According to vdW-DF3-opt2, a freestanding sheet of MoS₂Se₂W (C2/m) (1 ML) (remark: doubtful) has a conduction band minimum below the vacuum level of 3.73 eV. At the DFT (PBEsol) level, the (101) surface of AgTaO3 (P4/mbm) (8.0 Å film) shows a conduction band minimum below the vacuum level of 4.32 eV. According to HSE06 hybrid DFT, the (100) surface plane of AsSe₃Tl (P2₁) (film thickness 14.3 Å) has a conduction band minimum below the vacuum level of 3.57 eV. At the HSE06 hybrid DFT level, the (11-20) surface plane of CaGeZn (P6₃/mmc) (film thickness 4.2 Å) shows a conduction band minimum below the vacuum level of 3.04 eV. According to optPBE-vdW, the (010) surface plane of Fe₂O₇P₂ (C2/m) (film thickness 8.0 Å) (remark: doubtful: the cells may differ in a second way, such as a distortion that only some of them made, so their differences needn't come from the stated change) has a conduction band minimum below the vacuum level of 4.48 eV. According to rMS-RPBEl, the (110) surface plane of Rb₂Te₅ (C2/m) (film thickness 13.5 Å) has a conduction band minimum below the vacuum level of 2.50 eV. According to HISS, the (10-10) surface plane of BaO₈RuV₂ (P-3m1) (film thickness 4.8 Å) (remark: doubtful: this k-mesh is coarse for a metal) has a conduction band minimum below the vacuum level of 4.63 eV. According to AM05, the (100) surface plane of Pb₄Se₅Sn (Immm) (film thickness 4.3 Å) has a conduction band minimum below the vacuum level of 3.10 eV. According to HSE06 hybrid DFT, the (010) surface plane of O₂Zr (C2/m) (film thickness 11.8 Å) has a conduction band minimum below the vacuum level of 2.09 eV. Experiment gives O2Zr (phase not stated) an electron affinity of 2.5 eV. At the N12-SX level, the (010) surface plane of Cs₂F₄H₂Si (C2/m) (film thickness 8.8 Å) shows a conduction band minimum below the vacuum level of 1.70 eV. At the r2SCAN+D3(BJ)-ATM level, the (100) surface plane of ordered K₀.₂Na₀.₈I (Immm) (film thickness 4.6 Å) shows a conduction band minimum below the vacuum level of 1.74 eV. At the DFT (PBEsol) level, a (010) film of CaInBr3 (about 14 Å thick) shows a conduction band minimum below the vacuum level of 2.96 eV. According to HISS, the (110) surface plane of Al₂SSi (I-42d) (film thickness 3.9 Å) has a conduction band minimum below the vacuum level of 3.53 eV. According to DFT (PBEsol), the (10-10) surface plane of Fr₂I₆Th (P-3m1) (film thickness 21.8 Å) has a conduction band minimum below the vacuum level of 2.41 eV. At the HSE06 hybrid DFT level, the (11-20) surface plane of Cd₂S₂Te₃Zn₃ (R3m) (film thickness 8.4 Å) shows a conduction band minimum below the vacuum level of 3.54 eV. According to TASK, a freestanding sheet of BaO₅Se₂ (C2/c) (2 monolayers) has a conduction band minimum below the vacuum level of 2.24 eV. At the r2SCAN+rVV10 level, the (100) surface plane of SSn (I4/m) (film thickness 16.6 Å) shows a conduction band minimum below the vacuum level of 4.05 eV. Experiment gives SSn (orthorhombic (GeS-type, Pnma)) an electron affinity of 3.78 eV ((100) face, photoemission plus optical absorption). According to r2SCAN+rVV10, the (11-20) surface plane of F₆FeLiRa (P312) (film thickness 10.6 Å) has a conduction band minimum below the vacuum level of 4.95 eV. According to DFT (PBEsol), the (100) surface plane of ordered RbCl₀.₈I₀.₂ (C2/m) (film thickness 13.7 Å) has a conduction band minimum below the vacuum level of 1.11 eV. At the r2SCAN meta-GGA level, the (001) surface plane of ordered Si₀.₅Sn₀.₅ (P4₃22) (8.9 Å slab, dangling bonds saturated with H) shows a conduction band minimum below the vacuum level of 3.60 eV. At the r2SCAN-L level, the (010) surface of Be2HgZnS4 (Cm) (9.2 Å film) shows a conduction band minimum below the vacuum level of 3.60 eV. According to HSEsol, the (11-20) surface plane of Ge₄S₂SeTe (R3m) (film thickness 3.9 Å) has a conduction band minimum below the vacuum level of 3.77 eV. At the HSE06 hybrid DFT level, the (110) surface plane of AlN (P4₂/mnm) (film thickness 5.6 Å) shows a conduction band minimum below the vacuum level of 3.73 eV. Measurements on AlN (P63mc) find an electron affinity of 1.9 eV. At the mBEEF level, the (010) surface plane of O₃RbV (Pbcm) (film thickness 11.3 Å) shows a conduction band minimum below the vacuum level of 3.41 eV. According to PBEsol+D3(BJ), a freestanding sheet of Ga₆SSe₅ (remark: doubtful) has a conduction band minimum below the vacuum level of 3.67 eV. At the PBEsol+D3(BJ) level, the (010) surface of MgCd2Se3 (Imm2) (6.4 Å film) shows a conduction band minimum below the vacuum level of 4.08 eV. At the DFT-LDA level, the (100) surface of RbAuSeS2 (C2/c) (12.1 Å film) shows a conduction band minimum below the vacuum level of 3.41 eV. At the r2SCAN meta-GGA level, the (010) surface of Sr2Bi2O2Se3 (C2/m) (8.1 Å film) shows a conduction band minimum below the vacuum level of 2.81 eV. According to HSE06 hybrid DFT, the (100) surface plane of Cr₂O₈ScY (I-4m2) (film thickness 6.9 Å) has a conduction band minimum below the vacuum level of 4.73 eV. According to HSE06 hybrid DFT, the (100) surface plane of ordered Ge₀.₇₅Si₀.₂₅ (P2₁/m) (13.7 Å slab, dangling bonds saturated with H) has a conduction band minimum below the vacuum level of 3.42 eV. According to WC, the (010) surface of Tl2Se5 (C2/m) (12.3 Å film) has a conduction band minimum below the vacuum level of 4.24 eV. According to BEEF-vdW, the (001) surface plane of BiCuSe₃Sn (P2₁/m) (film thickness 8.8 Å) has a conduction band minimum below the vacuum level of 4.16 eV.